Q: What does PET-OMat-S (machine-learned potential) give for ZrWCr₄ intermetallic (Pmma, orthorhombic) (remark: without LO-TO splitting)?
A: The highest Γ-point phonon frequency is 381 1/cm.

Q: What does rVV10 give for thiourea (CH4N2S) (Pnma) (remark: without LO-TO splitting)?
A: The highest Γ-point phonon frequency is 3431 1/cm.
In experiments on it, the highest zone-centre phonon is 3377 cm⁻¹ (powder, FTIR transmission).

Q: What does DFT-PBEsol give for Ta₂FeZn intermetallic (P4/mmm, tetragonal) (remark: without LO-TO splitting)?
A: The highest Γ-point phonon frequency is 211 1/cm.

Task: estimate the hybrid DFT (HSE06) result for rock-salt yttrium monosulphide (Fm-3m, cubic) (remark: without LO-TO splitting).
Answer: highest Γ-point phonon frequency 297 1/cm